DFT results

Formula, Symmetry, Case, Functional, Remark, Result, experimental value
RuNiSi2, Pmn21, -, LDA, -, computed electronic gap between occupied and empty levels 0.026 eV, -
trirutile MgTa2O6, -, "(001) surface, 4.6-Å-thick slab", HSE06@PBE, -, computed E_gap 3.67 eV, bulk MgTa2O6 (P42/mnm): band gap 4.28 eV (absorption edge in optical transmission)
WTiO4, "P21/c, monoclinic", -, PBE, -, lattice constant a 5.612 Å; b lattice parameter 4.797 Å; length of lattice vector c 5.629 Å; density 7.353 g/cm^3; mean nearest-neighbour distance 1.989 Å; β (conventional cell) 118.2 degrees, -
Sn4Se3S5, "Cm, monoclinic", "isolated sheet, layer count 2", r²SCAN, doubtful, ionization potential (IP) 6.60 eV, -
InGaS2, "R3m, rhombohedral", -, MACE-MPA-0+D3(BJ) (machine-learned potential), -, V/N 24.3 Å3/atom, -
fcc Pt, -, "neutral point defect N_i, 27-atom cell, chemical potentials of the pure elements", PBEsol, -, defect formation enthalpy ΔH_f 2.29 eV, -
beta-Si3N4, "P63/m, hexagonal", "(0001) surface, 4.4-Å-thick slab", PBEsol+D3, -, computed E_gap 1.17 eV, bulk Si3N4 (amorphous): band gap 5.0 eV (approximate value)
rock-salt InN, Fm-3m, "(001) surface, 9.3 Å film", WC, doubtful, average DOS within approximately ±0.2 eV of the Fermi level 0.066 states/eV per atom, -
gamma-MoC, P-6m2, "neutral H interstitial, 36-atom cell", PBE, -, largest atomic shift in the host crystal 0.051 Å, -
Mg2SSe, "R-3m, rhombohedral", "neutral point defect V_Mg, 28-atom cell, chemical potentials of the pure elements", r²SCAN, doubtful: it includes the strain energy of another functional's geometry, defect formation enthalpy ΔH_f 4.93 eV, -
Sn2SSe, "Pmc21, orthorhombic", "isolated sheet, number of layers: 1", PBE, doubtful, CBM depth below vacuum 3.38 eV, -
ZrTiCS, R3m, "(11-20) surface, 6.7 Å film", vdW-DF-cx, doubtful: it includes the strain energy of another functional's geometry, γ_surf 2.46 J m⁻², -
GaAlP2, "P3m1, trigonal", "neutral point defect V_Al, 36-atom cell, chemical potentials of the pure elements", SevenNet-0 (machine-learned potential), -, defect formation enthalpy ΔH_f 3.37 eV, -
zinc-blende ZnSe, F-43m, "(110) surface, 11.9 Å film", r²SCAN, -, γ_surf 0.42 J m⁻², "surface energy 0.6 J/m² ((110) face, fracture energy, fracture experiments)"
ferroelectric LiNbO3, R3c, "(11-20) surface, 10.4 Å film", LDA, -, CBM depth below vacuum 3.90 eV, LiNbO3 (R3c): electron affinity 1.5 eV
MoGeSi, "I4mm, tetragonal", -, PET-OMat-S (machine-learned potential), -, Hill-averaged shear modulus G_H 140.3 GPa; E_Hill 332.1 GPa; elastic stiffness coefficient c11 324.7 GPa; elastic stiffness coefficient c12 113.2 GPa; elastic stiffness coefficient c13 80.96 GPa; elastic stiffness coefficient c33 373.2 GPa, -